Simulation summary

Within DFT-r2SCAN, fcc metallic silver ((001) biaxial strain, ε = -3%) is found to have a calculated Eg of 0.00 eV. Measurements on unstrained Ag (Fm-3m) find a band gap of 0 eV (a metal, no gap).